half-Heusler ZrIrAs in #216 by HSE06 hybrid DFT → calculated least direct gap 1.06 eV
cubic ScGaO3 in #221 by HSE06 hybrid DFT → calculated least direct gap 3.55 eV, density 5.19 g/cm³, energy above competing phases 719 meV/atom
rhombohedral CoAl3O6 in #146 by HSE06 hybrid DFT → calculated least direct gap 4.88 eV, density 4.63 g/cm³, energy above competing phases 31 meV/atom
MnFeO(PO4) in Pnma by HSE06 hybrid DFT → calculated least direct gap 2.14 eV
bridgmanite (magnesium metasilicate) in #62 by HSE06 hybrid DFT → calculated least direct gap 8.04 eV; vs experiment: MgSiO3 (enstatite, Pbca): band gap 8.8 eV (300 K, normal-incidence specular reflectance)
monoclinic GePN3 in #4 by HSE06 hybrid DFT → calculated least direct gap 5.52 eV, calculated band gap with spin-orbit coupling 5.48 eV
monoclinic TlCr3S5 in #12 by r2SCAN meta-GGA → calculated least direct gap 1.05 eV
orthorhombic alumina in #36 by HSE06 hybrid DFT → calculated least direct gap 6.06 eV; vs experiment: Al2O3 (α, corundum, R-3c): band gap 8.75 eV
monoclinic VReOF5·4H2O in #4 by r2SCAN+U+rVV10 → calculated least direct gap 1.22 eV
rhombohedral YZnPO in #166 by HSE06 hybrid DFT → calculated least direct gap 2.07 eV, density 5.07 g/cm³, energy above competing phases -26 meV/atom
YP5 in P21/m by HSE06 hybrid DFT → calculated least direct gap 1.36 eV
rhombohedral germanium arsenide in #160 by HSE06 hybrid DFT → calculated least direct gap 1.16 eV; vs experiment: GeAs (monoclinic layered, C2/m): band gap 0.8 eV (single crystal, 77 K, scanning tunnelling spectroscopy)
trigonal Mg3O(OH)4 in #164 by HSE06 hybrid DFT → calculated least direct gap 5.56 eV
rhombohedral lithium hexafluorophosphate in #148 by HSE06 hybrid DFT → calculated least direct gap 10.98 eV
orthorhombic LaYO3 in Pnma by HSE06 hybrid DFT → calculated least direct gap 6.33 eV, calculated band gap with spin-orbit coupling 6.31 eV
orthorhombic BaSr2O3 in #70 by HSE06 hybrid DFT → calculated least direct gap 4.22 eV
magnesium aluminate spinel in #227 by HSE06 hybrid DFT → calculated least direct gap 7.24 eV
BaSi6ON8 in Imm2 by HSE06 hybrid DFT → calculated least direct gap 5.72 eV
YZr4O9 in P1 by HSE06 hybrid DFT → calculated least direct gap 1.07 eV
rhombohedral NaCaCl3 in #148 by HSE06 hybrid DFT → calculated least direct gap 6.98 eV
RaMg2Sb2 in P-3m1 by HSE06 hybrid DFT → calculated least direct gap 1.92 eV
chalcopyrite BeSiAs2 in I-42d by HSE06 hybrid DFT → calculated least direct gap 1.66 eV, calculated band gap with spin-orbit coupling 1.56 eV
Ba6Y2In4O15 in P2/c by HSE06 hybrid DFT → calculated least direct gap 3.46 eV
spinel Sn3N4 in Fd-3m by HSE06 hybrid DFT → calculated least direct gap 1.77 eV, density 7.51 g/cm³, energy above competing phases 237 meV/atom; vs experiment: band gap 1.55 eV (γ, spinel), density 7.42 g/cm³ (γ, spinel)